Computed values

| crystal | space group | system | method | volume [Å³/atom] | measured |
|---|---|---|---|---|---|
| zinc-blende boron nitride | - | +2% equibiaxial strain in (111) | DFT (PBEsol) | 6.1 | unstrained BN (F-43m): volume 5.91 Å³/atom (diffraction) |
| BTe | P$\bar{3}$m1 | - | DFT-LDA | 20.3 | - |
| Ni-Ga compound Ni$_3$Ga | I4/mmm | - | DFT (PBEsol) | 11.0 | - |
| Ca$_2$OSe | P4/nmm | - | DFT (PBEsol) | 20.2 | - |
| C11H7N | P21 | +1.5% biaxial strain in the (001) plane | rVV10 | 10.1 | unstrained C11H7N (P21): volume 10.20 Å³/atom (100 K, diffraction) |
| AsNS2F6 | C2/m | at 8 GPa | PET-OMat-S+D3(BJ) (machine-learned potential) | 12.7 | - |
| Mg-Ga compound MgGa | C2/m | -0.8% uniaxial strain parallel to [001] | vdW-DF-cx | 19.6 | unstrained MgGa (I41/a): volume 19.16 Å³/atom (diffraction) |
| hafnium lead arsenide (Hf$_6$PbAs$_2$) | P3 | - | DFT (PBEsol) | 19.9 | - |
| tantalum niobium tungsten selenide (TaNb$_2$WSe$_8$) | Pmm2 | - | r2SCAN+D3(BJ)-ATM | 22.1 | - |
| B8 aluminium phosphide | - | -1.5% equibiaxial strain in (11$\bar{2}$0) | PET-OMAD-S (machine-learned potential) | 15.6 | - |
| Ag$_2$SiS$_3$ | P2$_1$/c | +2% equibiaxial strain in (001) | r2SCAN meta-GGA | 21.8 | - |
| GaAlBSb$_3$ | Cm | P1 chemical order, 57% hetero-pairs | PET-OMat-S (machine-learned potential) | 25.8 | - |
| Li$_3$NbO$_4$ (trilithium niobate) | C2/m | - | DFT (PBEsol) | 9.2 | volume 9.48 Å³/atom (300 K, diffraction) |
| potassium rhodium selenide (KRhSe$_2$) | R$\bar{3}$m | +2% uniaxial strain parallel to [0001] | PET-OMAD-S (machine-learned potential) | 22.4 | - |
| LaRuIrAsP | C222 | - | r2SCAN meta-GGA | 18.8 | - |
| Al3In3Se2S4 | P1 | - | DFT (PBEsol) | 21.1 | - |